We ran PBEsol+D3 on ZB GaAs (under biaxial strain of -1% in the (110) plane) and found that its E(ε) − E(0) is 2.163 meV per atom and its mean biaxial stress (tension positive) is -1.547 GPa.

We ran DFT-PBEsol on AlB2PAs2 (Imm2) and found that its atomic volume is 15.7 Å³ per atom.

We ran hybrid DFT (HSE06) on ordered PbSe0.5Te0.5 (Pmm2) (+1.6% uniaxial strain parallel to [010]) and found that its distance from lead to the furthest atom in its first coordination sphere is 3.454 Å and its average transverse strain is -0.149 %.

We ran DFT-PBEsol on ordered Sr0.25Ca0.75Ge (Cm) and found that its K_0 is 48 GPa.

We ran r2SCAN+rVV10 on CaOsO4 (I41/a) (remark: doubtful) and found that its electron effective mass m* is 2.12 m_e.

We ran DFT (r2SCAN) on CsKCd2SPo2 (Cm) (+2.4% biaxial strain in the (001) plane) and found that its E(ε) − E(0) is 4.036 meV per atom and its mean biaxial stress (tension positive) is 0.699 GPa.

When ZrAs2O6F2 (P-3m1) (at 4 gigapascals) is calculated with r2SCAN0, the calculated minimum direct energy gap is 6.869 eV.

We ran rVV10 on ZrWS2Te2 (P3m1) and found that its atomic volume is 24.5 Å³ per atom.

We ran DFT (r2SCAN) on CdGaSbTe (R3m) (+0.75% biaxial strain in the (0001) plane) (remark: without LO-TO splitting) and found that its highest optical phonon frequency at Γ is 202 cm⁻¹.

Measurements on unstrained PbO2 (P42/mnm) find a volume of 13.88 Å³/atom (diffraction). We ran PET-MAD-S 1.6 (machine-learned potential) on PbO2 (I41/amd) (under biaxial strain of +1.5% in the (100) plane) and found that its atomic volume is 16.4 Å³ per atom.

When Ca8Pd3Au (P422) is calculated with DFT (r2SCAN), the calculated density is 4.125 g/cm3, the mean nearest-neighbour distance is 3.072 Å and the average Au-site bond length (10 nearest neighbors) is 3.151 Å.

We ran DFT-PBEsol on BaNiCu (P-6m2) and found that its K_0 is 55 GPa.